{"formula": "Al4C2Sn", "sg": "R3m", "xc": "PET-MAD-S 1.6 (machine-learned potential)", "atomic volume [A^3/atom]": 15.2}
{"formula": "hexagonal Ba2Mn2As2O", "sg": "P6_3/mmc, no. 194", "xc": "GGA-PBEsol", "remark": "not the ground state", "volumetric mass density [g/cm3]": 5.665, "average nearest-neighbour interatomic distance [Å]": 2.455, "cell parameter a [Å]": 4.427, "c [Å]": 19.01, "mean bond length between the As site and its 3 nearest neighbours [Å]": 2.622}
{"formula": "GaIn3As4", "sg": "R3m", "xc": "MACE-MPA-0 (machine-learned potential)", "atomic volume [A^3/atom]": 28.3}
{"formula": "BaFe2As2O8", "sg": "R-3", "xc": "r²SCAN", "net magnetic moment μ [μB/atom]": 0.61}
{"formula": "trigonal K2Ge2CS", "sg": "P3m1, no. 156", "xc": "GGA-PBEsol", "density of electronic states g(E) within roughly 0.2 eV on either side of the Fermi level [states/eV per atom]": 0.717}
{"formula": "orthorhombic B3N2P", "sg": "Imm2, no. 44", "xc": "GGA-PBE", "shear modulus (VRH average) [GPa]": 246.1, "E_Hill [GPa]": 561.2}
{"formula": "tetragonal vanadium dioxide", "sg": "I4_1/amd, no. 141", "xc": "HSE", "net magnetic moment μ [μB/atom]": 0.33}
{"formula": "tetragonal Hf2Ge2SeS", "sg": "P4mm, no. 99", "xc": "GGA-PBEsol", "remark": "doubtful", "density of electronic states g(E) within roughly 0.2 eV on either side of the Fermi level [states/eV per atom]": 0.129}
{"formula": "orthorhombic calcium carbonate", "sg": "Pnma, no. 62", "case": "-1% uniaxial strain along [001]", "xc": "GGA-PBE", "strain energy Es [meV atom⁻¹]": 0.213, "σ (uniaxial, tension positive) [GPa]": -0.393}
{"formula": "tetragonal Sn3C2Ge", "sg": "I-4m2, no. 119", "case": "-0.75% uniaxial strain along [110]", "xc": "GGA-PBE", "average transverse strain [%]": 0.242}
{"formula": "monoclinic RuNi3SiGe3", "sg": "Pm, no. 6", "xc": "GGA-PBEsol", "calculated band-gap energy [eV]": 0.00}
{"formula": "orthorhombic Cu2PtV2O7", "sg": "Imma, no. 74", "xc": "PBE+U", "cell parameter a [Å]": 6.436, "lattice constant b [Å]": 14.28, "c [Å]": 7.830}
{"formula": "hexagonal LaCrGe3", "sg": "P6_3/mmc, no. 194", "case": "spins ferromagnetic", "xc": "GGA-PBEsol", "net magnetic moment μ [μB/atom]": 0.26, "experiment": "LaCrGe3 (hexagonal, P63/mmc): saturation moment per atom = 0.24 μB (magnetization)"}
{"formula": "rhombohedral MgZnO2", "sg": "R3m, no. 160", "case": "+0.8% biaxial strain in the (0001) plane", "xc": "HSE06@PBE", "calculated band-gap energy [eV]": 3.44, "experiment": "Mg0.5Zn0.5O (alloy): band gap = 4.5 eV (film, metastable solid solution)"}
{"formula": "B20 PtAl", "sg": "P213", "case": "at 12 GPa", "xc": "vdW-DF-C09", "atomic volume [A^3/atom]": 13.9}
{"formula": "cubic MoCr2", "sg": "Fd-3m, no. 227", "xc": "MACE-MPA-0 (machine-learned potential)", "atomic volume [A^3/atom]": 13.1}
{"formula": "orthorhombic FeSe", "sg": "Cmme", "case": "-1.5% biaxial strain in the (001) plane", "xc": "HSE", "largest single-site spin moment (m_max) [Bohr magnetons]": 3.143}
{"formula": "HfTaCSi", "sg": "R3m", "xc": "revPBE", "remark": "doubtful: it includes the strain energy of another functional's geometry", "formation energy per atom [eV/atom]": -0.55}
{"formula": "tetragonal Pt6BiSb", "sg": "I4mm, no. 107", "xc": "GGA-PBE", "atomic volume [A^3/atom]": 17.8}
{"formula": "SrPbCl4", "sg": "P4/nmm", "xc": "r2SCAN+D3(BJ)", "atomic volume [A^3/atom]": 27.1}
{"formula": "tetragonal AgCuMn2As2", "sg": "P-4m2, no. 115", "case": "on the lattice of AgCuMn2P2", "xc": "GGA-PBEsol", "density of electronic states g(E) within roughly 0.2 eV on either side of the Fermi level [states/eV per atom]": 0.345, "largest single-site spin moment (m_max) [Bohr magnetons]": 2.803}
{"formula": "monoclinic Sn2SSe3", "sg": "P2/m, no. 10", "case": "+2.4% biaxial strain in the (001) plane", "xc": "optB88-vdW", "remark": "doubtful: the gap is so narrow that the bands may be inverted", "effective mass of electrons [m₀]": 0.07}
{"formula": "tetragonal vanadium pentoxide", "sg": "I4/mmm, no. 139", "case": "at 1.5 GPa", "xc": "GGA-PBE", "atomic volume [A^3/atom]": 15.4, "experiment": "V2O5 (Pmmn) at ambient pressure: volume = 12.65 Å³/atom (diffraction)"}
{"formula": "TaNbP2", "sg": "P3m1", "xc": "LAK", "remark": "doubtful", "density of electronic states g(E) within roughly 0.2 eV on either side of the Fermi level [states/eV per atom]": 0.437}